When thallium metal (Tl) (P6₃/mmc) is calculated with B3LYP, the orientation-averaged shear modulus G is 5.48 GPa, the Young's modulus of a randomly oriented polycrystal is 15.2 GPa, the isotropic Poisson's ratio is 0.390, the elastic stiffness constant C11 is 27.7 GPa, the elastic stiffness constant C12 is 20.3 GPa and the elastic stiffness constant C13 is 17.5 GPa. Experiment gives it a shear modulus of 2.7 GPa, a Young's modulus of 8.3 GPa, a Poisson's ratio of 0.45 (polycrystal, 295 K), a C11 of 40.8 GPa (hexagonal, single crystal, 298 K, adiabatic), a C12 of 35.4 GPa (single crystal, 300 K) and a C13 of 29 GPa (hexagonal, single crystal, 298 K, adiabatic).
We ran DFT-r2SCAN on ThRh₃ (Pm3̄m) and found that its atomic volume is 17.3 A^3/atom. Experimentally, ThRh3 (Pm-3m) has a volume of 17.73 Å³/atom (diffraction).
We ran MACE-MPA-0 (a learned potential that was trained on PBE), at its own relaxed structure and not DFT's on alpha-quartz germania and found that its E_form is -1.55 eV per atom. In experiments on it, the formation enthalpy is -131.7 kcal/mol (quartz type).
We ran HSEsol on pyrite FeS2 (Pa-3) and found that its bulk elastic modulus is 156 GPa. When it is measured, the bulk modulus is 148 GPa (pyrite, 298 K, Drickamer press XRD compression).
When AlOCl (Pmmn) is calculated with DFT-PBEsol, the E_form is -2.44 eV per atom. As measured, it has a formation enthalpy of -794.8 kJ/mol, or -2.746 eV/atom (powder, 298 K, solution calorimetry).
When thallium arsenic selenide (Tl₃AsSe₃) (R3m) is calculated with vdW-DF2, the elastic stiffness constant C33 is 19.4 GPa, the elastic stiffness constant C44 is 3.9 GPa and the elastic stiffness constant C66 is 3.6 GPa. In experiments on Tl3AsSe3 (R3m), the C33 is 37.2 GPa (acoustic velocity) and the C44 is 8.15 GPa (acoustic velocity).
We ran DFT-HSE06 on delafossite PdCrO₂ and found that its orientation-averaged shear modulus G is 79.6 GPa, its Young's modulus of a randomly oriented polycrystal is 210 GPa, its isotropic Poisson's ratio is 0.319, its elastic stiffness constant C11 is 269 GPa, its elastic stiffness constant C12 is 103 GPa and its elastic stiffness constant C13 is 133 GPa.
We ran r2SCAN+rVV10 on Sr₃Cr₂O₈ (R3̄m) and found that its spin moment of chromium is 0.75 μ_B.
We ran r2SCAN0 on potassium chloride (KCl) and found that its atomic volume is 31.1 A^3/atom. When it is measured, the volume is 31.15 Å³/atom (diffraction).
We ran rVV10 on cubic cadmium sulphide (F4̄3m) and found that its atomic volume is 26.1 A^3/atom. As measured, it has a volume of 24.81 Å³/atom (diffraction).
When NaV₂O₄ (C2/c) is calculated with vdW-DF-cx, the spin moment of vanadium is 0.00 μ_B.
When URu₂Si₂ (I4/mmm) is calculated with r2SCAN+D3, the a is 4.146 Å and the c-axis lattice parameter is 9.499 Å. In the lab, it shows a = 4.127 Å.
We ran r2SCAN+D3 on zinc selenite (ZnSeO₃) (Pbca) and found that its atomic volume is 13.2 A^3/atom. In the lab, ZnSeO3 (Pbca) shows a volume of 13.40 Å³/atom (diffraction).
When rock-salt CoO (Fm-3m) is calculated with PET-OMat, harmonic, on a structure that the potential relaxed and DFT didn't (remark: without LO-TO splitting), the highest-frequency Γ mode without LO–TO splitting is 281 cm⁻¹. Experimentally, it has a highest zone-centre phonon of 363.1 cm⁻¹ (distorted rocksalt, antiferromagnetic, single crystal, 8 K, infrared reflectivity).
We ran r2SCAN0 on anglesite (PbSO4) (Pnma) (remark: of the electrons alone, at long wavelengths) and found that its refractive index n is 1.81 and its birefringence is 0.0177. As measured, it has a refractive index of 1.88 (at 589 nm) and a size of the birefringence of 0.017 (anglesite, single crystal, at 589 nm, natural gem crystal).
We ran optB86b-vdW on GdPd (Cmcm) and found that its a is 3.745 Å, its unit-cell parameter b is 10.635 Å and its c-axis lattice parameter is 4.523 Å. In the lab, GdPd (Cmcm) shows a = 3.736, b = 10.55, c = 4.548 Å (diffraction, on the paper's own axes).
We ran HSE06+D3 on BaFe₂Se₃ (Pnma) and found that its calculated bandgap is 1.97 eV. When it is measured, the band gap is 0.25 eV (single crystal, 300 K, optical conductivity onset from reflectivity).
When mullite-type BiMn₂O₅ is calculated with revPBE, the elastic stiffness constant C33 is 236 GPa, the elastic stiffness constant C44 is 68.0 GPa and the elastic stiffness constant C66 is 60.7 GPa.
We ran HSE06+D3 on spinel zinc manganite and found that its calculated direct band gap is 3.14 eV. In the lab, it shows a band gap of 1.7 eV (spinel, p-type).
We ran r2SCAN+D3 on EuZn₂P₂ (P3̄m1) and found that its atomic volume is 19.3 A^3/atom.
When YFe₃ (R3̄m) is calculated with optB86b-vdW, the a is 5.029 Å and the c-axis lattice parameter is 24.005 Å. Experiment gives YFe3 (R-3m) a = 5.133, c = 24.6 Å (PuNi3 type).
When CsErZnSe₃ (Cmcm) is calculated with optB86b-vdW (remark: 4f levels left out), the calculated direct band gap is 2.12 eV. Measurements on it find an optical gap of 2.56 eV (for the face normal to the 10.9 Å axis, at an unstated temperature, by optical absorption, on a single crystal).
When rock-salt sodium iodide is calculated with OFR2, the a is 6.379 Å. In the lab, NaI (Fm-3m) shows a = 6.473 Å (fcc, 298 K).
We ran r2SCAN-L on rhombohedral cesium germanium trichloride and found that its E_form is -1.50 eV per atom.
When HoFeO3 (Pnma) is calculated with PBE+U, the E_form is -2.80 eV per atom. Experiment gives HoFeO3 (Pnma) a formation enthalpy of -1364 kJ/mol (298.15 K, solid-state electrochemical cells and DSC).
We ran DFT-PBEsol on defect chalcopyrite HgIn₂Te₄ and found that its E_form is -0.26 eV per atom.
We ran vdW-DF-cx on scacchite (manganese chloride) (R3̄m) and found that its atomic volume is 22.6 A^3/atom.
We ran RPBE on MnP-type cobalt monophosphide and found that its spin moment of cobalt is 0.00 μ_B.
We ran r2SCAN0 on hcp osmium and found that its a is 2.718 Å and its c-axis lattice parameter is 4.273 Å. As measured, it has a = 2.73, c = 4.32 Å (hexagonal).
When tetragonal potassium hydrogen difluoride is calculated with DFT-PBEsol, the frequency of the highest optical mode at Γ with LO–TO splitting is 1860 cm⁻¹.
We ran rev-vdW-DF2 on SrSn2Se4 (Fdd2) (remark: it relaxed far from the starting structure) and found that its a is 21.080 Å, its unit-cell parameter b is 21.240 Å and its c-axis lattice parameter is 14.966 Å. When SrSn2Se4 (Fdd2) is measured, a = 21.892, b = 21.893, c = 13.547 Å (293 K, diffraction, on the paper's own axes).
We ran DFT (LDA) on matlockite-type barium chloride fluoride (P4/nmm) and found that its orientation-averaged shear modulus G is 22.8 GPa, its Young's modulus of a randomly oriented polycrystal is 60.3 GPa, its isotropic Poisson's ratio is 0.321, its elastic stiffness constant C11 is 88.5 GPa, its elastic stiffness constant C12 is 33.6 GPa and its elastic stiffness constant C13 is 45.8 GPa. Experiment gives it a C11 of 71.9 GPa (sound velocities), a C12 of 28.2 GPa (sound velocities) and a C13 of 31.9 GPa (sound velocities).